Compound	Space group	System	Functional	Volume [Å³ per atom]	experimental value
HfRh5	Cmmm	-	PET-OMAD-S (machine-learned potential)	14	-
Sc2SiSe	R-3m	-	SevenNet-l3i5 (machine-learned potential)	20	-
ε1-Cu3Ge	Pmmn	+0.8% uniaxial strain along [010]	PBEsol	12	-
Hf3SnO2	C2/m	-	PBEsol	16	-
benzene I (C6H6)	-	+1.5% biaxial strain in the (010) plane	r²SCAN+D3(BJ)	9	unstrained C6H6 (Pbca): volume 10.30 Å³/atom (150 K, diffraction)
Zr4Fe7Ge6	Im-3m	+3% biaxial strain in the (001) plane	r²SCAN	16	-
Cd2HgS2Te	Cm	at 1 GPa	r²SCAN	28	-
Kr	P63/mmc	-	SCAN+rVV10	43	-
NaZn4As3	R-3m	-1.6% uniaxial strain along [11-20]	PET-OMat-S (machine-learned potential)	21	unstrained NaZn4As3 (R-3m): volume 20.61 Å³/atom (200 K, diffraction)
NbS2	R-3m	-3% uniaxial strain along [11-20]	r²SCAN+D3(BJ)	19	-
Zn2V2Se3S3	Pm	-	MACE-MPA-0 (machine-learned potential)	21	-
V2PdLi	P4/mmm	-	HSEsol	13	-
Hf3Co6B3Si2Ge	Fmm2	-	PET-MAD-S 1.6 (machine-learned potential)	12	-
C4H12Br6O4Ta2	P-1	at 1.5 GPa	HSE06+D3(BJ)	13	C4H12Br6O4Ta2 (P-1) at ambient pressure: volume 14.38 Å³/atom (100 K, diffraction)
infinite-layer LaNiO2	-	+1.6% uniaxial strain along [001]	r²SCAN	13	-
ordered InP0.6As0.4	C2	-	PET-MAD-S 1.6 (machine-learned potential)	27	-